First-principles data

1. Al2 Pt1 Ti1 in Fm-3m: EAM (force field) V/N 16.6 Å^3/atom
2. B1 Ga1 In1 P3 in P6_3mc: PET-MAD-S 1.6 (machine-learned potential) elastic tensor component C44 42.58 GPa, Poisson's ratio (Hill) 0.266, empirical Vickers hardness estimate 7.314 GPa, aggregate compressional wave velocity VP 6.006 km s⁻¹, polycrystalline transverse sound velocity 3.392 km s⁻¹, elastic-constant Debye temperature TD 421.3 K
3. MgTe (magnesium telluride) in F-43m, -2.4% uniaxial strain along [001]: HSE06 calculated minimum vertical band gap 3.212 eV; vs observed: unstrained MgTe (F-43m): band gap = 3.6 eV
4. Ge3 La2 Ru4 Zn1 in P-4m2: optB88-vdW average DOS within approximately ±0.2 eV of the Fermi level 0.473 states/eV per atom
5. Al2 Ru1 in I4/mmm: LDA frequency of the lowest Γ-point optical mode (negative values denote imaginary frequencies) 255.0 cm^-1
6. Li1 Te2 Ti1 in P-3m1: LDA V/N 21.6 Å^3/atom
7. Fe4 Pd1 V1 in F-43m: MACE-MPA-0 (machine-learned potential) V/N 12.7 Å^3/atom
8. CsBeCl3 in C2/m: PBEsol formation energy from the elements -1.79 eV per atom
9. D022-MgAl3 in I4/mmm: OFR2 V/N 17.2 Å^3/atom
10. LiMgRhH6 in F-43m: MACE-MPA-0 (machine-learned potential) B0 56 GPa
11. Cl1 Cs2 Li1 O1 in P4/mmm: MS0 me* 0.43 m_0
12. Al1 N4 Sc2 Y1 in P3m1: SevenNet-l3i5 (machine-learned potential) isotropic shear modulus μ (Hill approximation) 35.73 GPa, Young's modulus (Voigt–Reuss–Hill average) 97.50 GPa, elastic tensor component C11 195.0 GPa, elastic tensor component C12 128.3 GPa, elastic tensor component C13 113.1 GPa, elastic tensor component C33 106.8 GPa